{"formula": "Ge", "lab value": "volume 22.64 Å³/atom (298 K, diffraction)", "xc": "PBE", "V/N [Å³ per atom]": 24.0}
{"formula": "Cd4GeSiO8", "sg": "P3m1", "xc": "PBEsol", "elastic stiffness coefficient c13 [GPa]": 88.75, "elastic stiffness coefficient c33 [GPa]": 242.5, "elastic stiffness coefficient c44 [GPa]": 41.00, "ν_VRH": 0.382, "speed of sound (longitudinal, polycrystalline) [km/s]": 4.938, "polycrystalline shear wave velocity [km/s]": 2.157}
{"formula": "ordered Sc0.6In0.4N", "sg": "I4/mmm", "xc": "RPBE", "V/N [Å³ per atom]": 12.4}
{"formula": "Ni2Ge", "sg": "P6_3/mmc", "case": "ε_biax = +2% in the (0001) plane", "lab value": "unstrained Ni2Ge (NiAs type, P63/mmc): a = 3.96 Å", "xc": "PBE", "unit-cell parameter a [angstrom]": 4.108, "c lattice constant [angstrom]": 5.027, "density ρ [g/cm³]": 8.587, "average nearest-neighbour interatomic distance [angstrom]": 2.419, "distance from nickel to the closest atom in its first coordination shell [angstrom]": 2.372, "maximum first-shell Ni–neighbour separation r_max [angstrom]": 2.684}
{"formula": "BaPbHf2O6", "sg": "Pmm2", "case": "+2.4% uniaxial strain along [001]", "xc": "PBEsol", "remark": "doubtful", "orientationally averaged effective hole mass (harmonic average) [m_e]": 1.548}
{"formula": "BaSrSb4O12", "sg": "P2/m", "case": "+2.25% [100] uniaxial strain", "xc": "HSE06@PBE", "calculated smallest valence-to-conduction band gap at the same k-point [eV]": 4.559}
{"formula": "4H-C", "lab value": "C (diamond, Fd-3m): smallest direct gap 7.3 eV (Γ25'v to Γ15c)", "xc": "HSE06", "calculated smallest valence-to-conduction band gap at the same k-point [eV]": 6.832}
{"formula": "BaPd2Bi2", "sg": "P4/mmm", "xc": "LDA (VWN)", "DOS within ~0.2 eV of EF [states/eV per atom]": 0.528}